At the DFT-r2SCAN level, the (11-20) surface of trigonal CoAuIn (P3m1) (8.9 Å thin film) shows a workfunction of 4.45 eV. At the DFT-HSE06 level, tetragonal CaIrPtSi₂ (P4/nmm) shows a calculated band gap of 0.00 eV. According to DFT-HSE06, tetragonal nickel tantalate (NiTa₂O₆) (P4₂/mnm) has a calculated widest DOS gap near the Fermi level EF of 4.367 eV, a calculated energy separation between the highest filled and lowest empty states of 4.367 eV and a max. atomic spin moment ms of 1.759 μB. When NiTa2O6 (P42/mnm) is measured, the ordered moment is 1.6 μB (for Ni, 1.5 K, neutron powder diffraction). According to DFT-HSE06, boron at the beryllium position (BBe) in tetragonal BeZn₃Se₄ (I-42m) (1 out of 4) (remark: doubtful: it includes the strain energy of another functional's geometry) has a substitution energy of 4.08 eV. At the DFT-PBEsol level, the (100) surface of AgIn2AsSe2 (I-4m2) (8.5 Å film) shows a workfunction of 4.69 eV. At the MS2 level, B2 TiRu (Pm-3m) shows a D(E) averaged from about 0.4 eV below to about 0.4 eV above EF of 0.257 states/eV per atom. At the TM level, niobium at the antimony position (NbSb) (6-fold site) in rhombohedral Sb₄Te₃ (R-3m) (1 out of 28) (remark: doubtful: the moment doesn't fit the electron count, so bands are partly filled on this k-mesh) shows a total spin magnetic moment of the cell of 2.253 μB and a max. atomic spin moment ms of 1.370 μB. According to DFT-HSE06, selenium at the oxygen position (SeO) in beta-cristobalite silica (I-42d) (1 out of 16) has a cell parameter a of 5.054 Å, a c of 7.471 Å, an avg. dopant–NN distance (2 neighbors) of 2.235 Å and a relative variation of the volume per atom of 3.360 %. According to MACE-MPA-0 (machine-learned potential), gold at the palladium position (AuPd) (9-fold site) in hexagonal CaPd₄Ga₆ (P-6m2) (1 out of 12) has a substitution energy of 0.71 eV. At the r²SCAN+SOC level, calcium at the sodium position (CaNa) (site 1 of 2) in rhombohedral Na₂AgPbCl₆ (R3) (1 out of 8) shows a D(E) averaged from about 0.4 eV below to about 0.4 eV above EF of 0.288 states/eV per atom. At the N12 level, a neutral silicon monovacancy (VSi) (next to 3 Ge and 1 Si) in monoclinic SnGe₈Si₃ (Cm) (24-atom supercell, referenced to the pure elements) (remark: doubtful: it includes the strain energy of another functional's geometry) shows a ΔEf of 1.63 eV. At the SevenNet-0 (machine-learned potential) level, tetragonal Nb₆MoRu (I4/mmm) shows a bulk elastic modulus of 214 GPa. According to MS0, the (11-20) surface of trigonal Pb₂SnSeTe₂ (P3m1) (8.9 Å thin film) has an ionization energy of 4.68 eV. At the mBEEF level, the (110) surface of cubic RhIn₂ (Fm-3m) (11.1 Å thin film) (remark: doubtful: it includes the strain energy of another functional's geometry) shows a surface energy per unit area of 0.94 J/m². According to DFT-HSE06, the (100) surface of tetragonal zinc telluride (ZnTe) (P4₂/mnm) (11.1 Å thin film) has a mean NN distance of 2.607 Å, an extent of the slab's atomic coordinates along the surface normal of 8.809 Å and a smallest interatomic separation of 2.549 Å. At the DFT-HSE06 level, the (110) surface of tetragonal CsAuC₂ (P4/mmm) (6.7 Å thin film) shows a calculated band gap of 3.02 eV. According to rSCAN, a neutral iridium monovacancy (VIr) in tetragonal YTiIr₂Al (I-4m2) (periodic cell with 25 atoms) has a D(E) averaged from about 0.4 eV below to about 0.4 eV above EF of 0.735 states/eV per atom. At the DFT-PBEsol level, the (100) surface of orthorhombic ferrous sulfate (FeSO₄) (Pmn2₁) (11.9 Å thin film) (remark: not the ground state) shows an E_vac − E_CBM of 4.96 eV. According to DFT-PBEsol, the (010) surface of orthorhombic barium manganese fluoride (BaMnF₄) (Cmc2₁) (15.1 Å thin film) (remark: not the ground state) has a surface energy per unit area of 0.32 J/m². At the DFT (LDA) level, the (001) surface of VW2 (I4/mmm) (4.6 Å film) shows a surface energy per unit area of 4.74 J/m². According to r²SCAN+rVV10, the (11-20) surface of trigonal NiAgBi₂ (P-3m1) (12.9 Å thin film) (remark: doubtful) has a D(E) averaged from about 0.2 eV below to about 0.2 eV above EF of 0.414 states/eV per atom. According to HISS, the (11-20) surface of trigonal CoAs₂O₆ (P-31m) (9.6 Å thin film) (remark: not the ground state) has a calculated band gap of 4.74 eV. According to r²SCAN+D3(BJ)-ATM, the (11-20) surface of rhombohedral ScIn₂AlN₄ (R3m) (7.9 Å thin film) has a surface energy per unit area of 2.35 J/m². At the rVV10 level, Bi substituting for Se (site 3 of 6) in NbWMoSe6 (Cm) (1 in 18) shows a substitution energy of 2.05 eV. At the DFT-HSE06 level, the (100) surface of β-molybdenum digermanide (I4/mmm) (9.9 Å thin film) shows a workfunction of 4.72 eV. At the PET-MAD-S 1.6 (machine-learned potential) level, Nb3S4 (P63/m) shows an atomic volume of 19.6 A^3/atom. At the PET-OMat-S (machine-learned potential) level, trigonal HfZrMoS₆ (P312) (remark: doubtful: it includes the strain energy of another functional's geometry) shows an E_form of -1.17 eV per atom. According to EV93, the (100) surface of tetragonal BaRuPF (P4/nmm) (10.2 Å thin film) has a D(E) averaged from about 0.2 eV below to about 0.2 eV above EF of 0.277 states/eV per atom. At the SevenNet-l3i5 (machine-learned potential) level, tetragonal NaLiBa₂Nb₄O₁₂ (I4/mmm) shows an atomic volume of 13.6 A^3/atom. At the SOGGA level, Nb substituting for Si in orthorhombic BeSiN2 (Pna21) (1 in 8) shows a calculated widest DOS gap near the Fermi level EF of 2.890 eV and a calculated energy separation between the highest filled and lowest empty states of 0.087 eV. At the DFT-r2SCAN level, rhombohedral LuLaO₂ (R-3m) shows a cell parameter a of 3.396 Å and a c of 18.08 Å. According to DFT-HSE06, the (10-10) surface of Au5Ag (P-62m) (17.2 Å film) (remark: doubtful: it includes the strain energy of another functional's geometry) has a surface energy per unit area of 1.00 J/m².